Computed values

- BaCd₄La (space group F4̄3m), lattice fixed to that of BaMg₄La: HSE12 N(E) within ~0.2 eV of EF 0.608 states/eV per atom
- MgLaNi₂P₂ (space group P3̄m1), -0.5% (112̄0) biaxial strain: DFT-HSE06 N(E) within ~0.2 eV of EF 0.324 states/eV per atom, strain energy 0.598 meV/atom, avg. in-plane stress (+ = tension) -1.232 GPa
- Ta₃Al₂Si₄ (space group C2), lattice fixed to that of Mo₃Al₂Si₄: revTPSS N(E) within ~0.2 eV of EF 0.171 states/eV per atom
- InSnBi (space group F4̄3m): DFT (LDA) N(E) within ~0.2 eV of EF 0.369 states/eV per atom, average band velocity magnitude at EF 7.077 10⁵ m/s, elastic stiffness constant C11 46.69 GPa, elastic stiffness constant C12 38.61 GPa, elastic stiffness constant C44 -2.03 GPa
- LuNi₄Sn (space group Cmmm): DFT-PBEsol N(E) within ~0.2 eV of EF 0.746 states/eV per atom, G_VRH 69.37 GPa, Young's modulus (Voigt–Reuss–Hill average) 181.2 GPa, νH 0.306, polycrystalline longitudinal sound velocity 4.953 km s⁻¹, isotropic aggregate VS 2.619 km s⁻¹
- TiMnTe₄ (space group P3̄m1), at p = 1.5 GPa: DFT (LDA) N(E) within ~0.2 eV of EF 0.650 states/eV per atom, spin polarisation in the vicinity of the Fermi level -28.86 %, largest atomic spin magnetic moment 2.766 Bohr magnetons
- Ti₂VZn (space group P4/mmm): optB88-vdW N(E) within ~0.2 eV of EF 1.397 states/eV per atom, average band velocity magnitude at EF 2.536 10⁵ m/s
- HfZnNiAl (space group P6₃mc): DFT-PBEsol N(E) within ~0.2 eV of EF 0.351 states/eV per atom, G_VRH 76.23 GPa, Young's modulus (Voigt–Reuss–Hill average) 194.3 GPa, elastic stiffness constant C11 242.8 GPa, elastic stiffness constant C12 99.55 GPa, elastic stiffness constant C13 86.17 GPa
- Ge₃S₃Se₂Te (space group P3m1), lattice fixed to that of Hf₃S₃Se₂Te: optPBE-vdW N(E) within ~0.2 eV of EF 0.409 states/eV per atom
- YAgSi (space group P6₃mc): HSEsol N(E) within ~0.2 eV of EF 0.107 states/eV per atom
- HfZrMoGa (space group P4mm): vdW-DF3-opt2 N(E) within ~0.2 eV of EF 0.617 states/eV per atom, average band velocity magnitude at EF 3.972 10⁵ m/s
- SrTiSb (space group I4/mmm), lattice fixed to that of SrScSb: DFT (LDA) N(E) within ~0.2 eV of EF 1.347 states/eV per atom, spin polarisation in the vicinity of the Fermi level -5.01 %, largest atomic spin magnetic moment 0.459 Bohr magnetons
- ordered Hf₀.₅Zr₀.₅Pd₂ (space group F4̄3m): DFT (LDA) N(E) within ~0.2 eV of EF 0.965 states/eV per atom
- bcc Li, -2.4% strain applied along the [001] axis: DFT-r2SCAN N(E) within ~0.2 eV of EF 0.440 states/eV per atom, average band velocity magnitude at EF 9.272 10⁵ m/s, isotropically averaged Drude plasma energy 6.953 eV, ħω_p,ab 6.938 eV, Drude plasma frequency for light polarized along c 6.982 eV, ⟨ρλ⟩ (orientational average) 9.674 10⁻¹⁶ Ω m²; vs experimental value: unstrained Li (Im-3m): plasma energy = 6.4 eV (by fitting optical data), plasma energy = 6.4 eV (Drude fit to optical data)
- FeSb₂ (space group I4/mcm): LDA (VWN) N(E) within ~0.2 eV of EF 0.971 states/eV per atom, spin polarisation in the vicinity of the Fermi level -46.06 %, largest atomic spin magnetic moment 2.258 Bohr magnetons
- PdGa (space group Pm3̄m): MS-PBEl N(E) within ~0.2 eV of EF 0.339 states/eV per atom, average band velocity magnitude at EF 8.868 10⁵ m/s
- MoGeSi (space group C2/m): HISS N(E) within ~0.2 eV of EF 0.050 states/eV per atom
- Ag₂Te₂S (space group C2/m): DFT-HSE06 N(E) within ~0.2 eV of EF 0.414 states/eV per atom
- CaGa3Al (space group I4mm): AM05+SOC N(E) within ~0.2 eV of EF 0.208 states/eV per atom
- Mo₆B₃C (space group Amm2), -1.5% biaxial strain parallel to (001), zero out-of-plane strain: r²SCAN+D3(BJ)-ATM+SOC N(E) within ~0.2 eV of EF 0.452 states/eV per atom, strain energy 12.03 meV/atom, avg. in-plane stress (+ = tension) -11.98 GPa
- La₃AlO (space group Pm3̄m), under +2.25% shear between [110] and [001]: LAK N(E) within ~0.2 eV of EF 0.586 states/eV per atom, strain energy 1.546 meV/atom, shearing stress 0.837 GPa
- CrRh₄ (space group I4/mmm): DFT (LDA) N(E) within ~0.2 eV of EF 1.148 states/eV per atom
- B2 PdAl: vdW-DF3-opt2 N(E) within ~0.2 eV of EF 0.316 states/eV per atom, average band velocity magnitude at EF 10.01 10⁵ m/s
- CaCo₂Ge₂ (space group I4/mmm): WC N(E) within ~0.2 eV of EF 0.442 states/eV per atom
- Ru₃PtGeSi₃ (space group P4mm): vdW-DF3-opt2 N(E) within ~0.2 eV of EF 0.410 states/eV per atom
- CuPd₂Al₄ (space group Cmmm): rev-vdW-DF2 N(E) within ~0.2 eV of EF 0.278 states/eV per atom
- L12 TiAl3 (space group Pm-3m), +0.5% uniaxial strain along [110]: HSE12s N(E) within ~0.2 eV of EF 0.497 states/eV per atom, average band velocity magnitude at EF 5.837 10⁵ m/s, strain energy 0.209 meV/atom, tension-positive uniaxial stress 0.916 GPa
- ZrVAs2 (space group P63mc): TM (remark: not the ground state) N(E) within ~0.2 eV of EF 0.922 states/eV per atom, spin polarisation in the vicinity of the Fermi level 48.99 %, largest atomic spin magnetic moment 1.772 Bohr magnetons
- MgCuO₂ (space group Cmme), [010] axis strained by +3%, remaining dimensions unchanged: r²SCAN+D3(BJ) N(E) within ~0.2 eV of EF 0.259 states/eV per atom, strain energy 7.861 meV/atom, tension-positive uniaxial stress 8.518 GPa
- Cu₇Ge (space group Fm3̄m), under +0.75% shear between [110] and [001]: AM05 N(E) within ~0.2 eV of EF 0.263 states/eV per atom, strain energy 0.246 meV/atom, shearing stress 0.898 GPa
- ordered Zr₀.₅Ti₁.₅Ge (space group I4mm): DFT-r2SCAN N(E) within ~0.2 eV of EF 0.956 states/eV per atom
- LaPtSb (space group P63mc): DFT-HSE06 N(E) within ~0.2 eV of EF 0.182 states/eV per atom